Simulation summary

Al4Ga3AgLa2 (space group P-4m2)
functional: DFT (r2SCAN)
absorption of a small sphere in water (400 to 700 nm): 11 μm²/μm³
absorption of a small sphere in water (700 to 1350 nm): 3.9 μm²/μm³

FePt (space group C2/m)
functional: DFT (r2SCAN)
net magnetic moment: 1.75 μB/atom
expt.: FePt (P4/mmm): net moment = 1.7 μB/atom

AlVTi2 (space group Cmcm)
functional: DFT (r2SCAN)
resistivity times mean free path along worst axis: 32.6 ×10⁻¹⁶ Ω m²
spin polarisation of current: -25 %

Cu2CaBa2 (space group P4/mbm)
functional: DFT (r2SCAN)
elastic constant (C11): 27.6 GPa
elastic constant (C12): 16.4 GPa
elastic constant (C13): 17.0 GPa
elastic constant (C33): 36.3 GPa
elastic constant (C44): 14.4 GPa
elastic constant (C66): 13.6 GPa

HfFr4S4 (space group I-42m)
functional: r2SCAN+rVV10
hole mass (in the ab plane): 3.1 m_e
hole mass (along c): 1.8 m_e

Ir3RuLa2Sb4 (space group P-4m2)
functional: DFT (r2SCAN)
resistivity times mean free path along worst axis: 38.7 ×10⁻¹⁶ Ω m²

GaNi6Y2 (space group C2/m)
functional: DFT (r2SCAN)
volume: 14.4 Å³/atom

K2PdN4O12 (space group P2_1/c)
functional: DFT (r2SCAN)
energy above hull: 0.0 meV/atom
cohesive energy: 3.83 eV/atom
density: 2.44 g/cm³

VCrLa2S6 (space group P2_1/c)
functional: DFT (r2SCAN)
elastic constant (C44): 57.5 GPa
elastic constant (C55): 38.7 GPa
elastic constant (C66): 38.1 GPa
elastic constant (C15): -1.8 GPa
elastic constant (C25): 0.3 GPa
elastic constant (C35): 4.1 GPa

GaPt6Sc (space group P4/mmm)
functional: DFT (r2SCAN)
absorption of a small sphere in water (400 to 700 nm): 9.2 μm²/μm³
absorption of a small sphere in water (700 to 1350 nm): 4.1 μm²/μm³

ScAu2O4 (space group C2/c)
functional: DFT (r2SCAN)
bulk over shear modulus: 3.34
longitudinal sound speed: 4.78 km/s
transverse sound speed: 2.21 km/s
mean sound speed: 2.49 km/s
Debye temperature: 325 K
minimum lattice thermal conductivity: 0.98 W/(m K)

Pd4Hf3P3 (space group Pnma)
functional: DFT (r2SCAN)
volume: 15.5 Å³/atom
expt.: volume = 15.40 Å³/atom (295 K, diffraction)

Pt4Sr2Ge3Si (space group P-4m2)
functional: DFT (r2SCAN)
interband ε2 (0.5 eV): 43
interband ε2 (0.75 eV): 44
interband ε2 (1 eV): 41
interband ε2 (1.25 eV): 26
interband ε2 (1.5 eV): 24
interband ε2 (2 eV): 12

CuLi3S2 (space group Ibam)
functional: DFT (r2SCAN)
electron density of states mass: 0.51 m_e
effective density of conduction states at 300 K: 9.1e+18 per cm³
distance to the next conduction band: 0.63 eV
hole mass: 1.0 m_e
hole density of states mass: 1.1 m_e
effective density of valence states at 300 K: 3e+19 per cm³

PuAcLiO5 (space group C2/c)
functional: r2SCAN shifted to the HSE06 gap
refractive index at long wavelengths: 2.03
electronic permittivity: 4.13
refractive index at 589 nm: 2.12
birefringence at long wavelengths: 0.083
birefringence at 589 nm: 0.081
onset of direct absorption at 1 per μm: 2.78 eV

Cr4Y3LaO12 (space group Pm)
functional: r2SCAN+U
nearest neighbours (Cr–O): 1.96 Å
nearest neighbours (Y–O): 2.24 Å
nearest neighbours (La–O): 2.36 Å

Sr5Cr3O12F (space group P63)
functional: r2SCAN+U
energy above hull: 0.0 meV/atom
density: 4.19 g/cm³

Sn2Cu2La (space group I4/mmm)
functional: DFT (r2SCAN)
states at Fermi level with spin-orbit coupling: 0.30 per eV per atom

SmPtSn (space group P-62m)
functional: DFT (r2SCAN)
remark: metallic, and in good metals electrons carry most of the heat
electronic thermal conductivity by Wiedemann Franz at 300 K: 21 W/(m K)
bulk over shear modulus: 2.04
longitudinal sound speed: 4.06 km/s
transverse sound speed: 2.21 km/s
mean sound speed: 2.47 km/s
Debye temperature: 261 K
minimum lattice thermal conductivity: 0.59 W/(m K)

PdCo2Ti8Sb4 (space group I-42m)
functional: DFT (r2SCAN)
electrons per atom (filled shells, Sb 5s): 1.6
band centre from the Fermi level (filled shells, Sb 5s): -10.30 eV
electrons per atom (filled shells, Sb 5p): 3.8
band centre from the Fermi level (filled shells, Sb 5p): -3.64 eV

SnPbLi4O6 (space group C2)
functional: DFT (r2SCAN)
energy above hull: 10 meV/atom
cohesive energy: 4.26 eV/atom
density: 5.98 g/cm³
formation energy with spin-orbit coupling: -1.791 eV/atom

YBiO2Se (space group P21/m)
functional: DFT (r2SCAN)
nearest neighbours (Bi–O): 2.23 Å
nearest neighbours (Y–O): 2.25 Å
nearest neighbours (Y–Se): 2.90 Å

Rh6NbSc (space group P-6m2)
functional: DFT (r2SCAN)
absorption of a small sphere in water (400 to 700 nm): 7.6 μm²/μm³
absorption of a small sphere in water (700 to 1350 nm): 3.8 μm²/μm³

RuMn3Cu3CaO12 (space group R-3)
functional: r2SCAN+U
net magnetic moment: 0.48 μB/atom

Ba2PdZn4Ge3 (space group P-4m2)
functional: DFT (r2SCAN)
volume: 21.3 Å³/atom

Au2Sr (space group I4_1/amd)
functional: DFT (r2SCAN)
nearest neighbours (Au–Au): 2.70 Å
nearest neighbours (Sr–Au): 3.30 Å

Cd2Ge2As3P (space group C2)
functional: r2SCAN+rVV10
electrons per atom (filled shells, Cd 4d): 10
band centre from the valence band top (filled shells, Cd 4d): -8.63 eV
electrons per atom (filled shells, Ge 4s): 1.3
band centre from the valence band top (filled shells, Ge 4s): -9.75 eV
electrons per atom (filled shells, Ge 4p): 2.4
electrons per atom (filled shells, As 4s): 1.7

CuNbO3F (space group P-1)
functional: r2SCAN shifted to the HSE06 gap
refractive index at long wavelengths: 1.97
electronic permittivity: 3.88
refractive index at 589 nm: 2.01
birefringence at long wavelengths: 0.247
birefringence at 589 nm: 0.270
Abbe number: 31

Ni2Fe (space group Immm)
functional: DFT (r2SCAN)
volume: 10.9 Å³/atom

ZnCuY2 (space group P4/mmm)
functional: DFT (r2SCAN)
colour CIELAB (L*): 72
colour CIELAB (a*): 2
colour CIELAB (b*): 6
colour CIELAB (C*): 6

Zn3AsI3 (space group Pm)
functional: DFT (r2SCAN)
r2SCAN gap without the coupling: 2.05 eV

Mg2Fe3P (space group R-3m)
functional: DFT (r2SCAN)
resistivity times mean free path along worst axis: 23.9 ×10⁻¹⁶ Ω m²